Computed values

HSEsol run on Pb2SnTiO6 (space group Pmm2), sheared by +4.5% between the [100] and [010] axes finished: theoretical lowest direct bandgap = 2.987 eV
GW (G0W0 from PBE) run on HfZrO4 (space group P-4m2), +1.5% biaxial strain in the (100) plane finished: theoretical lowest direct bandgap = 5.946 eV
PBEsol run on hexagonal GaN finished: theoretical lowest direct bandgap = 1.901 eV; vs observed: band gap = 3.45 eV (wurtzite, 298 K)
HSE06 run on Ag2S (space group Cmcm) finished: theoretical lowest direct bandgap = 2.165 eV; vs observed: Ag2S (monoclinic phase I (distorted anti-PbCl2 type), P21/c): band gap = 0.9 eV (synchrotron IR transmission)
non-SCC DFTB (tight binding) run on wurtzite BN, +2% uniaxial strain parallel to [0001] finished: theoretical lowest direct bandgap = 7.937 eV; vs observed: BN (hexagonal (layered), P63/mmc): smallest direct gap = 6.42 eV (film, 300 K, photocurrent excitation spectroscopy)
LDA run on H4SnN2F2 (space group C2/m) finished: theoretical lowest direct bandgap = 3.175 eV
HSE06@PBE run on MgZnW2O8 (space group P2) finished: theoretical lowest direct bandgap = 4.916 eV
HSE06@PBE run on ordered Al1.5Ga0.5O3 (space group R3) finished: theoretical lowest direct bandgap = 6.710 eV; vs observed: Al1.5Ga0.5O3 (alloy, R-3c): band gap = 7.88 eV (film, XPS energy-loss onset)
MS2 run on PbSiC2 (space group P-4m2), same cell size and shape as SnSiC2 finished: theoretical lowest direct bandgap = 1.452 eV
PBE0@PBE run on SrHfO3 (space group Pnma) finished: theoretical lowest direct bandgap = 6.813 eV; vs observed: SrHfO3 (Pnma): band gap = 6.1 eV (film, spectroscopic ellipsometry)
HSE06@PBE run on stishovite (SiO2) (space group P42/mnm), +1.2% shear strain between [001] and [100] finished: theoretical lowest direct bandgap = 7.155 eV; vs observed: unstrained SiO2 (P42/mnm): optical gap = 8.75 eV (single crystal, 290 K, optical absorption threshold)
HSE06@PBE run on BaSrZrSnO6 (space group F-43m), (001) in-plane biaxial strain of +1.2% finished: theoretical lowest direct bandgap = 5.914 eV
HSE06 run on Cs3CuO (space group P63/mmc), +1% uniaxial strain parallel to [1-100] finished: theoretical lowest direct bandgap = 2.448 eV
HSE06 run on Li2TiTeO6 (space group R3) finished: theoretical lowest direct bandgap = 4.397 eV; vs observed: Li2TiTeO6 (Pnn2): band gap = 3.67 eV
optB88-vdW run on InGa2AlO6 (space group Cm), -1.5% biaxial strain in the (010) plane finished: theoretical lowest direct bandgap = 2.129 eV
B3PW91 run on ordered HgS0.5Se0.5 (space group P3m1), (0001) in-plane biaxial strain of -1.2% finished: theoretical lowest direct bandgap = 0.413 eV
HSE06 run on Cs4Au6S5 (space group P31m) finished: theoretical lowest direct bandgap = 3.239 eV
rev-vdW-DF2 run on In3GaSe2S2 (space group P3m1), +1.5% biaxial strain in the (0001) plane (remark: doubtful: the gap is so narrow that the bands may be crossed or inverted) finished: theoretical lowest direct bandgap = 0.160 eV
WC run on Ca3AsI3 (space group Pm-3m) finished: theoretical lowest direct bandgap = 1.190 eV
PBE run on KYS2 (space group R-3m), +1.5% uniaxial strain parallel to [1-100] finished: theoretical lowest direct bandgap = 3.021 eV
PBEsol run on ScPb2NbO6 (space group Pmm2), (010) in-plane biaxial strain of -3% finished: theoretical lowest direct bandgap = 2.417 eV; vs observed: unstrained ScPb2NbO6 (alloy, Pm-3m): band gap = 3.2 eV (optical absorption edge)
PBE run on Ag3Cu3N2 (space group P-4m2), -0.75% uniaxial strain parallel to [110] finished: theoretical lowest direct bandgap = 0.567 eV
GW (G0W0 from PBE) run on ScMg2Se3F (space group P-6m2) finished: theoretical lowest direct bandgap = 3.151 eV
HSE06@PBE run on InSbSe2Te (space group R3m) (remark: doubtful: the step to a band edge, which was taken from another method's bands, may not hold here) finished: theoretical lowest direct bandgap = 0.442 eV